[PET-OMat-S+D3(BJ) (machine-learned potential)] trirutile Li2TiF6: second-order elastic constant C44 = 30.40 GPa, ν_H = 0.259, longitudinal acoustic velocity (polycrystalline average) = 5.723 km/s, polycrystalline transverse sound velocity = 3.262 km/s, elastic-constant Debye temperature T_D = 489.6 K
[DFT-r2SCAN] hafnium tantalum silicide (Hf3TaSi8) (C222): formation energy = -0.47 eV per atom
[DFT (LDA)] manganese chloride (MnCl3), ultrathin sheet: highest spin moment of any atom = 4.070 Bohr magnetons
[PBE+D3] ordered AlTe0.5Se0.25S0.25 (P3m1): hole eff. mass (directional harmonic avg.) = 0.424 m0
[SevenNet-l3i5 (machine-learned potential)] ordered Sn0.5Si0.5O2 (P2_1) (remark: without LO-TO splitting): ω_max(Γ) = 1055 1/cm
[DFT-PBE] zinc sulfide (ZnS) (P3m1), +2.4% biaxial strain in the (0001) plane, other dimensions held: calculated minimum direct band gap = 1.754 eV [experiment: unstrained ZnS (sphalerite, F-43m): band gap = 3.6 eV (at Γ)]
[PET-OMat-S (machine-learned potential)] ordered In0.875Ga0.125As0.75Sb0.25 (Pm): V/N = 30.5 Å³/atom
[DFT-PBEsol] CuGaPCl (R3m), +4.5% uniaxial strain along [0001]: calculated electronic band gap = 1.05 eV
[DFT (LDA)] Al2CS (P3m1): lattice parameter a = 3.411 Å, lattice parameter c = 5.980 Å, mass per unit volume = 2.702 g/cm³, mean nearest-neighbor separation = 2.022 Å
[DFT-PBEsol] ordered Cd0.5Hg0.5Te (P3m1), +0.5% uniaxial strain along [11-20] (remark: without LO-TO splitting): ω_max(Γ) = 142 1/cm
[PBE+D3(BJ)] ordered Mg0.5Cd0.25Zn0.25O (P4/mmm): V/N = 10.8 Å³/atom
[MACE-MPA-0 (machine-learned potential)] Hf4TiCN4 (R3m) (remark: without LO-TO splitting): ω_max(Γ) = 524 1/cm
[DFT-PBE] Fe-Al compound Fe3Al (Fm-3m): V/N = 11.9 Å³/atom
[DFT-PBE] ordered Hf1.5Zr1.5GeO8 (C2) (remark: doubtful): electron band mass = 1.35 m0
[DFT-PBEsol] titanium tungsten carbide (Ti4WC5) (R-3m): mass per unit volume = 7.256 g/cm³, mean nearest-neighbor separation = 2.146 Å, lattice parameter a = 3.038 Å, lattice parameter c = 37.39 Å, average distance from the Ti site to its 6 nearest neighbors = 2.150 Å
[EAM (force field)] WMo (Cmmm), +2% biaxial strain in the (010) plane: V/N = 16.2 Å³/atom
[DFT-PBEsol] α-WO3 (P4/nmm), +2% uniaxial strain along [110]: lowest ω_opt(Γ) (< 0 if imaginary) = -293.3 1/cm
[DFT-PBE] La-Ti-Co compound La2TiCo16 (R3m): magnetic moment per atom = 1.08 Bohr magnetons per atom
[DFT-PBE] CuPt (P4/mmm), at 4.5 GPa: lattice parameter a = 2.754 Å, lattice parameter c = 3.591 Å, mass per unit volume = 15.76 g/cm³, mean nearest-neighbor separation = 2.649 Å, minimum distance from Pt to its nearest neighbors = 2.649 Å, largest Pt–ligand distance in the first coordination shell = 2.754 Å [experiment: CuPt (hongshiite, R-3m) at ambient pressure: density = 15.75 g/cm³]
[DFT-HSE06] HfSnSe2S2, ultrathin sheet, +1.6% uniaxial strain in its plane, at right angles to a shortest lattice vector (remark: doubtful): electron affinity (EA) = 6.24 eV
[DFT-PBE] lead mercury vanadium phosphide (Pb3HgVP4) (P-43m), at 8 GPa (remark: doubtful): density of states N(E) averaged over approximately E_F ± 0.2 eV = 0.486 states/eV per atom
[GW (G0W0@PBEsol)] wurtzite GaP (P6_3mc): calculated minimum direct band gap = 2.231 eV [experiment: GaP (wurtzite, P63mc): band gap = 2.13 eV (nanostructure, 4 K)]
[PET-OMAD-S (machine-learned potential)] hafnium zirconium titanium nitride (Hf3ZrTi2N6) (Pm), -0.75% biaxial strain in the (001) plane: strain energy = 1.554 meV atom⁻¹, avg. in-plane stress (+ = tension) = -3.094 GPa
[PBE+D3(BJ)] Bi2O2BrI (P4mm) (remark: doubtful): hole eff. mass (directional harmonic avg.) = 0.700 m0